* Ba2NiPtO6 (space group P3m1, #156): GGA-PBEsol bulk modulus B 72 GPa
* Mn3Cu (space group Pmmn), -0.75% uniaxial strain along [001]: r²SCAN (remark: doubtful) net magnetization 0.76 μ_B/atom
* Hf2CAs (space group P63/mmc), +1% biaxial strain in the (0001) plane: r²SCAN N(E) within ~0.2 eV of EF 0.410 states/eV per atom, total energy per atom referenced to zero strain 3.243 meV atom⁻¹, avg. in-plane stress (+ = tension) 3.168 GPa
* CdZn7S5Se3 (space group P3m1): SevenNet-0 (machine-learned potential) (remark: without LO-TO splitting) maximum zone-center phonon frequency (no LO-TO splitting) 286 cm-1
* germanium diselenide (space group I-42d, #122), 4 GPa: r²SCAN electron effective mass m* 0.41 m₀
* La2Zr2SiO9 (space group C2/m, #12): evGW@r2SCAN calculated Eg 6.75 eV
* paramelaconite (Cu4O3), -2.4% (110) biaxial strain, out-of-plane dimension fixed: HSE (remark: doubtful) calculated Eg 1.89 eV [measured: Cu4O3 (I41/amd): band gap = 1.34 eV (film, UV-visible transmission)]
* Ta2Fe3Al (space group P4/mmm, #123): optB88-vdW (remark: doubtful: it includes the strain energy of another functional's geometry) E_f -0.28 eV atom⁻¹
* Ga4BPAs4 (space group Imm2, #44), under biaxial strain of -1% in the (100) plane: GFN1-xTB (tight binding) atomic volume 21.1 A^3/atom
* ZrNiGe (space group P4/nmm), at 5 GPa: GGA-PBEsol atomic volume 15.0 A^3/atom
* Ni2AuIn (space group P4/mmm, #123): GGA-PBEsol (remark: without LO-TO splitting) maximum zone-center phonon frequency (no LO-TO splitting) 227 cm-1
* Ca3As2 (space group P63/mmc): HSE mass density 2.710 g/cm^3, nearest-neighbor distance averaged over all atoms 2.862 angstrom, unit-cell edge length a 4.856 angstrom, lattice constant c 16.20 angstrom, first-shell ⟨d⟩ at the As site 2.948 angstrom [measured: Ca3As2 (phase not stated): density = 3.031 g/cm³ (298 K)]